rVV10 gives PbS2Se2Ti (space group P3m1, no. 156) a theoretical bandgap energy of 0.00 eV. HSE03 gives cubic strontium chloride (+2.4% biaxial strain in the (111) plane) a theoretical bandgap energy of 6.27 eV. When unstrained SrCl2 (Fm-3m) is measured, the band gap is 7.5 eV (Cl K and L2). DD-r²SCANH gives CdMg6S8Zn (space group P4/mmm, no. 123) a theoretical bandgap energy of 1.80 eV. HSE12s predicts that Cu2NiSn2 (space group P-6m2, no. 187) (on the lattice of PdCu2Sn2) has a theoretical bandgap energy of 0.00 eV.